DFT results

When orthorhombic gallium sulfide (Ga2S3) (Imm2) (-0.5% biaxial strain parallel to (001)) is calculated with SCAN+rVV10, the energy relative to the unstrained cell is 0.268 meV/atom and the mean in-plane stress, positive in tension is -0.469 GPa.

We ran PBEsol on TiNbNi (Fmmm) and found that its bulk modulus is 182 GPa.

When monoclinic Ba2Ag5AsSe5S (Cm) is calculated with r²SCAN+rVV10, the formation energy is -0.75 eV/atom.

We ran r2SCAN on TiRu3 (Pm-3m) (remark: without LO-TO splitting) and found that its highest zone-center phonon frequency is 232 cm-1.

When monoclinic Zr4SeS (C2/m) is calculated with r2SCAN, the density of states within about 0.4 eV of the Fermi level is 0.541 states/eV per atom, the highest zone-centre vibration of the computed cell is 288.2 cm⁻¹ and the energy of mixing from Zr2S and Zr2Se in the P63/mmc structure is 10.41 meV/atom.

When rhombohedral Lu-Pt-Al compound Lu2PtAl3 (R-3m) is calculated with PBEsol, the elastic constant C33 is 216.9 GPa, the elastic constant C44 is 65.56 GPa, the Drude plasma energy (mean over directions) is 4.480 eV, the Drude plasma energy (in the basal plane) is 4.331 eV, the Drude plasma energy (along c) is 4.765 eV and the resistivity times mean free path, ρλ (mean over directions) is 12.60 10⁻¹⁶ Ω m².

When HfSnS2Se2 (P-3m1) (-0.5% biaxial strain in the (0001) plane) is calculated with rev-vdW-DF2 (remark: without LO-TO splitting), the highest zone-center phonon frequency is 336 cm-1.

We ran PBEsol on tetragonal magnesium rhodium platinum boride (MgRh2PtB) (P4/mmm) and found that its volume is 13.6 Å³/atom.

In experiments on unstrained Zr2CS (P63/mmc), the volume is 15.12 Å³/atom (diffraction). When Zr2CS MAX phase (P63/mmc) (-1.5% biaxial strain parallel to (10-10)) is calculated with PET-OMat-S (machine-learned potential), the volume is 15.2 Å³/atom.

When orthorhombic Sn2GeSi7 (Imm2) is calculated with SCAN+rVV10 (remark: doubtful: it includes the strain energy of another functional's geometry), the formation energy is 0.11 eV/atom.

We ran vdW-DF-cx on cubic scandium palladium phosphide (ScPdP) (F-43m) and found that its mean electron effective mass is 0.82 m_e.

When tetragonal Pd-Cu-In compound Pd2CuIn (I4/mmm) is calculated with PBEsol+DMFT, the largest lasting moment of a d shell in the paramagnet is 0.000 μB, the largest instantaneous moment of a d shell is 0.656 μB and the mass enhancement of the quasiparticles is 1.012.

Experimentally, unstrained Pd (Fm-3m) has a volume of 14.75 Å³/atom (diffraction). When fcc Pd (+1.6% biaxial strain parallel to (110)) is calculated with r2SCAN, the volume is 15.2 Å³/atom.

When Ca3SnS4 (Pmmm) (on the lattice of Ca3GeS4) is calculated with HISS, the computed band gap is 0.56 eV.

When monoclinic MgSbTe2Br (C2/m) (cell parameters taken from MgSbSe2Br) is calculated with HSE06, the mean distance to the nearest neighbour is 2.746 Å and the mean distance from the Te site to its first shell of neighbours is 2.861 Å.

When tetragonal Mg-Sn compound MgSn8 (I4/mmm) is calculated with HSE06, the computed band gap is 0.00 eV.

We ran r2SCAN on monoclinic Al3Ga5P3As4Sb (Pm) and found that its hole mass (harmonic mean over directions) is 0.238 m_e, its highest zone-centre vibration of the computed cell is 444.5 cm⁻¹ and its energy of mixing from Ga8P3As4Sb and Al8P3As4Sb in the Pm structure is 8.474 meV/atom.

When tetragonal Co-Cu-Al compound CoCuAl (I4mm) is calculated with HISS, the computed band gap is 0.00 eV.

We ran PET-OMat-S (machine-learned potential) on tetragonal Hf-Pd-Ag compound Hf2Pd3Ag (P4mm) and found that its volume is 17.5 Å³/atom.

We ran N12 on triclinic lutetium copper oxide (Lu3CuO6) (P-1) and found that its formation energy is -2.72 eV/atom.

When tetragonal lanthanum manganese zinc nitride (La6MnZnN2) (I4/mmm) is calculated with HSE06 (remark: doubtful), the elastic Debye temperature is 240.8 K.

When Pt5S3Se5Te2 (P3m1) (-2% biaxial strain in the (0001) plane) is calculated with HSEsol, the density of states within about 0.4 eV of the Fermi level is 0.125 states/eV per atom.

We ran r2SCAN on orthorhombic LaYRu2Co2B4 (C222) (under uniaxial strain of +1.5% in the [100] direction, other dimensions fixed) (remark: without LO-TO splitting) and found that its highest zone-center phonon frequency is 722 cm-1.

When CsZnTlF4 (I4mm) is calculated with HSE06, the computed smallest direct gap is 5.738 eV, the hole mass (harmonic mean over directions) is 1.533 m_e, the shear modulus (Hill average) is 9.57 GPa, the Young's modulus (Hill average) is 25.69 GPa, the elastic constant C11 is 56.18 GPa and the elastic constant C12 is 22.87 GPa.

When orthorhombic calcium rhodium silicide (Ca2RhSi) (Amm2) is calculated with PBEsol, the lowest optical phonon at the zone centre (negative if imaginary) is 95.88 cm⁻¹, the electron-phonon coupling constant λ is 0.374 and the electrons' mean free path at 300 K is 6.040 nm.

We ran HSE06 on monoclinic tin niobium oxide (Sn2Nb2O7) (C2/m) and found that its computed smallest direct gap is 3.029 eV.

When ZrAuGa (F-43m) is calculated with PET-OMat-S (machine-learned potential), the lowest optical phonon at the zone centre (negative if imaginary) is 160.2 cm⁻¹.

We ran PBEsol on rhombohedral CdZn3Se3Te (R3m) and found that its volume is 25.1 Å³/atom.

When SrLaPd2P2 (P-3m1) is calculated with PBEsol (remark: without LO-TO splitting), the highest zone-center phonon frequency is 300 cm-1.

When tetragonal copper titanium telluride (Cu4TiTe4) (I-42m) is calculated with HISS, the bulk modulus is 49 GPa.

We ran r²SCAN+D3(BJ) on ZrNb2ReS8 (P3m1) and found that its lowest optical phonon at the zone centre (negative if imaginary) is 16.77 cm⁻¹.

When K2Te (Fm-3m) is measured, the volume is 46.50 Å³/atom (diffraction). We ran WC on tetragonal potassium telluride (K2Te) (P4/nmm) and found that its volume is 40.6 Å³/atom.